strontium gallium tantalate (space group I4/m) was studied in r²SCAN, where its density equals 7.05 g/cm³, its energy above competing phases equals -36 meV/atom and its cohesive energy equals 6.17 eV/atom.
the SrAlGeH(11-20) surface (space group P3m1) was studied in r2SCAN+rVV10, where its ionization energy equals 4.11 eV.
Within r2SCAN+U+rVV10, TiV2O4 (space group Fd-3m) is found to have a net moment of 0.00 μB/atom.
Sr4ZrO6 (space group R-3c) was studied in r²SCAN, where its electronic permittivity by r2SCAN equals 3.74.
Within r2SCANh, MgCd7Ga8P8S8 (space group P1) is found to have a calculated band gap with spin-orbit coupling of 2.32 eV, a density of 4.36 g/cm³ and an energy above competing phases of 49 meV/atom.
TaW4 (space group R-3m) was studied in r²SCAN, where its density equals 18.75 g/cm³, its energy above competing phases equals 2 meV/atom, its cohesive energy equals 8.05 eV/atom and its states at Fermi level equals 0.35 per eV per atom.
Within RPA, on RPBE's structures, the Zr3CuGa3(001) surface (space group Cmcm) (sites: 2) is found to have an adsorption energy of CO in the RPA of -1.92 eV.
The (110) surface of Y2Ta3Ge4 (space group P21/c) was studied in r²SCAN, where its work function equals 2.93 eV.
Within r2SCANh, InGa17O18(AsO4)6 (space group P1) is found to have a calculated band gap of 4.34 eV.
Within r2SCAN+rVV10, Cd2Sb3Br (space group C2/c) is found to have a net moment of 0.00 μB/atom.
Within r2SCAN+rVV10, V_Te^0 in PbTb4Te3 (space group Pm-3m) (remark: 4f moments left out) is found to have a change of the net moment by a vacancy of 0.00 μB.
the Sc3C(01-12) surface (space group P-3m1) was studied in r2SCAN+rVV10, where its surface energy equals 1.35 J/m2.
V_Mo^0 in LaMoO5 (space group P2_1/c) was studied in r²SCAN, where its change of the net moment by a vacancy equals 0.00 μB.
YAg3P2S8 (space group C2/c) was studied in r2SCAN+rVV10, where its density equals 3.99 g/cm³, its energy above competing phases equals -2 meV/atom and its cohesive energy equals 3.93 eV/atom.
Within r²SCAN, HfTi2N (space group Cmmm) is found to have a volume of 14.8 Å³/atom.
the hexagonal close-packed zirconium(10-13) surface was studied in r2SCAN+rVV10, where its surface energy equals 2.09 J/m2. When Zr (α (hcp), P63/mmc) is measured, the mean surface energy is 1.9 J/m².
Sc8In7HfF48 (space group R-3) was studied in r²SCAN (remark: the magnetic order is undecided), where its net moment equals 0.02 μB/atom.
Within r²SCAN, PrNiGe (space group Pnma) (remark: 4f moments left out) is found to have a net moment of 0.00 μB/atom.
Within r²SCAN, YHf44B90 (space group Cmmm) is found to have a net moment of 0.00 μB/atom.
Within PBEsol, Cr3N (space group P6322) is found to have an energy of formation of -0.37 eV/atom.
double perovskite strontium copper tellurate was studied in r²SCAN, where its largest atomic moment equals 0.68 μB, its magnetisation equals 0.00 T and its lead of parallel spins over the best other order equals -2 meV per magnetic atom. Experimentally, it has an ordered moment of 0.69 μB (tetragonal double perovskite, powder, for Cu, 1.5 K, neutron diffraction).
Within G₀W₀@r2SCAN, lithium scandate (space group I4_1/amd) is found to have a calculated least direct gap by G0W0 with spin-orbit coupling of 6.78 eV and a calculated excess of the least direct gap over the band gap by G0W0 with spin-orbit coupling of 0.00 eV.
Within the study of a defect (r2SCAN, along one configuration coordinate), Sc_Ti in defect spinel Zn2Ti3O8 is found to have a width of the defect's emission band at half its height, at 300 K of 0.67 eV and a defect's Huang-Rhys factor of 21.2.
Within r²SCAN, BaIn2Te4 (space group Cccm) is found to have a net moment of 0.00 μB/atom.